DFT results

WSi3O8 in C2 / DFT-PBEsol / formation energy from the elements -2.5 eV/atom
CuAu-ordered Ga2PAs in P-4m2, +0.5% uniaxial strain along [001] / GW (G₀W₀@PBE) / computed electronic band gap 1.6 eV [lab value: unstrained Ga2PAs (alloy, F-43m): band gap 2.0 eV (300 K)]
TiMo3Ru4 intermetallic in Cmmm / DFT-PBE / volume 15 Å^3/atom
Pt in Fm-3m / DFT-r2SCAN / volume 15 Å^3/atom [lab value: volume 15.08 Å³/atom (diffraction)]